Compound & Symmetry & Case & lab value & Method & Remark & Result \\
\hline
ordered CdS$_{0.5}$Se$_{0.5}$ & P$\bar{4}$m2 & -3% biaxial strain in the (001) plane & - & PET-OMat-S (machine-learned potential) & - & minimum optical phonon frequency ω$_{min}$ at the Γ point (imaginary modes negative) 45.04 cm^-1 \\
BaCaPb$_2$O$_6$ & P4/mmm & - & - & MACE-MPA-0 (machine-learned potential) & without LO-TO splitting & highest optical phonon frequency at Γ 673 cm^-1 \\
Cs$_2$Pb$_2$Br$_3$I$_3$ & Cmmm & +1.5% biaxial strain in the (010) plane & Cs2Pb2Br3I3 (alloy, Pnma): band gap = 2.17 eV (film, 295 K, optical absorption) & DFT (PBEsol) & - & calculated electronic band gap 1.45 eV \\
Hf$_2$W$_2$AlC$_3$ & P$\bar{3}$m1 & +1.5% biaxial strain in the (0001) plane & - & SevenNet-l3i5 (machine-learned potential) & - & volume per atom 13.7 Å³/atom \\
Ti$_2$CrCN$_2$ & P3m1 & - & - & DFT (PBE) & - & calculated electronic band gap 0.00 eV \\
AgGaSeTe & Cc & +2.4% biaxial strain in the (001) plane & - & HSE06@PBE & - & calculated lowest direct band-gap energy E$_{dir}$ 1.092 eV \\
Cu5FBr4 & I4/mmm & at 3 GPa & - & WC & - & average DOS within approximately ±0.2 eV of the Fermi level 0.051 states/eV per atom \\
AuScBr4 & C2/m & - & - & DFT-LDA & - & calculated lowest direct band-gap energy E$_{dir}$ 0.700 eV \\
CuScCl$_4$ & P2/m & on the lattice of CuInCl4 & - & DFT-LDA & - & calculated electronic band gap 0.59 eV \\
NbP & Pnma & - & NbP (tetragonal, I41md): density = 6.5 g/cm³ (298 K) & DFT (PBEsol) & - & a 5.962 Å; length of lattice vector b 3.296 Å; unit-cell edge length c 6.449 Å; density 6.493 g/cc; mean distance to the closest neighbouring atom 2.481 Å; shortest Nb–X distance (X in the first shell) 2.481 Å \\
ScYGaN$_3$ & C2/c & - & - & DFT (PBE) & - & reciprocal of the direction-averaged inverse hole effective mass 0.290 m₀; VRH shear modulus G 90.01 GPa; Young's modulus (Voigt–Reuss–Hill average) 229.1 GPa \\
LaLiH2F2 & R3m & - & - & PBE+D3(BJ) & - & E$_{form}$ -2.08 eV/atom \\
chalcopyrite AgGaSe2 & I-42d & - & - & PBEsol+D3 & doubtful: the gap is so narrow that the bands may be inverted & reciprocal of the direction-averaged inverse hole effective mass 0.086 m₀ \\
GaSe & - & two-dimensional structure, -0.8% uniaxial strain along a shortest lattice vector & - & PET-MAD-S 1.6+D3(BJ) (machine-learned potential) & without LO-TO splitting & highest optical phonon frequency at Γ 304 cm^-1 \\
2H-SiC & P63mc & started as wurtzite & - & GFN1-xTB (tight binding) & - & total-energy difference E − E_R3m 27.40 meV atom⁻¹ \\
rock-salt InP & Fm-3m & - & bulk modulus = 130 GPa (6-coordinate, high-pressure phase) & DFT (PBEsol) & - & bulk modulus K 85 GPa \\
AgCu$_2$Sb & F$\bar{4}$3m & - & - & r2SCAN meta-GGA & - & a 6.428 Å; density 8.921 g/cc; mean distance to the closest neighbouring atom 2.783 Å; shortest Ag–X distance (X in the first shell) 2.783 Å; first-shell Ag bond distance (max.) 2.783 Å \\
Hf$_3$ZrTi$_4$Si$_8$ & Pm & - & - & PET-OMat-S (machine-learned potential) & - & VRH shear modulus G 90.12 GPa; Young's modulus (Voigt–Reuss–Hill average) 224.2 GPa \\
wurtzite CdSe & P63mc & +1.6% biaxial strain in the (0001) plane & - & DFT-LDA & without LO-TO splitting & highest optical phonon frequency at Γ 190 cm^-1 \\
MgSnN$_2$ & R$\bar{3}$m & - & - & DFT (PBEsol) & without LO-TO splitting & highest optical phonon frequency at Γ 585 cm^-1 \\
PdNi$_3$Ge$_2$Si$_2$ & Pm & at 2.5 GPa & - & DFT (PBE) & - & volume per atom 13.6 Å³/atom \\
ordered Hf$_{0.25}$Ti$_{0.75}$O$_2$ & P$\bar{4}$2m & - & - & optB88-vdW & - & average electron effective mass 1.94 m₀ \\
CuWS$_4$ & P$\bar{1}$ & - & - & TPSS & - & average DOS within approximately ±0.4 eV of the Fermi level 0.423 states/eV per atom \\
ordered GeSe$_{0.5}$Te$_{0.5}$ & R$\bar{3}$m & - & - & r2SCAN meta-GGA & doubtful: the gap is so narrow that the bands may be crossed or inverted & calculated lowest direct band-gap energy E$_{dir}$ 0.163 eV \\